Calculated properties

| Formula | Space group | Case | Method | Remark | Result | experiment |
|---|---|---|---|---|---|---|
| ZrMoS₄ | No. 187 | neutral molybdenum antisite on the zirconium site, pure-element reservoirs, 24-atom supercell | DFT (LDA) | doubtful: it includes the strain energy of another functional's geometry | formation energy E_f 1.72 eV | - |
| stishovite (SiO₂) | No. 136 | (110) surface, slab thickness = 11.9 Å | DFT (PBEsol) | - | CBM depth below vacuum 4.11 eV | SiO2 (phase not stated): electron affinity 0.9 eV |
| CaYAgGe | No. 12 | (100) surface, slab thickness = 16.6 Å | rev-vdW-DF2 | doubtful: it includes the strain energy of another functional's geometry | surface energy σ 0.79 J m-2 | - |
| Cu3Au-type Pt₃Zn | - | - | DFT (PBEsol) | doubtful | average Fermi velocity 4.078 10⁵ m/s | - |
| ordered Cd₀.₅Hg₀.₅Te | No. 115 | substitutional gold impurity at the mercury site, 1/8 substitution | B3LYP | doubtful: the k-mesh, or the interpolation on it, may be too coarse | M_tot per cell 3 μB; largest on-site spin moment 0.197 μB | - |
| PbAl₂HfO₆ | No. 164 | (112̄0) surface, slab thickness = 3.5 Å | DFT (PBE) | - | valence band maximum below the vacuum level 5.26 eV | - |
| NaCl-type LuS | - | (110) surface, slab thickness = 11.3 Å | PBE+D3(BJ) | - | surface energy σ 1.43 J m-2 | - |
| ordered Hf₀.₅Zr₀.₅Mo₂ | No. 216 | - | DFT (PBE) | - | near-Fermi-level density of states (DOS, window half-width ≈ 0.4 eV) 0.623 states/eV per atom | - |
| ordered SrS₀.₂₅Se₀.₇₅ | No. 166 | - | DFT (PBEsol) | - | a-axis lattice constant 4.346 Å; c-axis lattice parameter 42.60 Å; ρ_calc 4.429 g/cm3; nearest-neighbor distance averaged over all atoms 3.065 Å; separation of the closest pair of atoms 3.023 Å | - |
| Pb2SnS2Se | P3m1 | (11-20) surface, 8.5 Å film | MACE-MPA-0 (machine-learned potential) | - | surface energy σ 0.16 J m-2 | - |
| HfZrSeTe3 | P3m1 | Br substituting for Te (site 2 of 6), 1 in 18 | PBE+D3(BJ) | - | near-Fermi-level density of states (DOS, window half-width ≈ 0.4 eV) 0.301 states/eV per atom | - |
| InGaNAs | No. 25 | biaxially strained by -2% in the ordered crystal's own (100) plane | WC | - | near-Fermi-level density of states (DOS, window half-width ≈ 0.4 eV) 0.175 states/eV per atom | - |
| InGaO₃ | No. 194 | neutral indium antisite on the gallium site, periodic cell with 30 atoms | DFT (LDA) | - | calculated widest DOS gap near the Fermi level EF 1.192 eV; calculated highest occupied to lowest unoccupied eigenvalue gap 1.192 eV | undoped InGaO3 (β-Ga2O3 type, C2/m): band gap 3.3 eV (approximate) |
| ordered Sc₀.₅Ga₀.₅N | No. 59 | (010) surface, slab thickness = 6.7 Å | DFT (PBE) | - | surface energy σ 0.87 J m-2 | - |
| M-YNbO₄ | - | - | DFT (r2SCAN) | - | a-axis lattice constant 7.083 Å; b lattice parameter 10.98 Å; c-axis lattice parameter 5.093 Å; ρ_calc 5.527 g/cm3; nearest-neighbor distance averaged over all atoms 1.952 Å; lattice angle β of the conventional cell 131.8 degrees | a = 7.645, b = 10.999, c = 5.317 Å (structure refinement by Weitzel & Schröcke, on the paper's own axes), density 5.52 g/cm³ |
| ordered In₀.₅Al₀.₅As | No. 156 | (112̄0) surface, slab thickness = 8.3 Å | MS2 | - | CBM depth below vacuum 3.74 eV | - |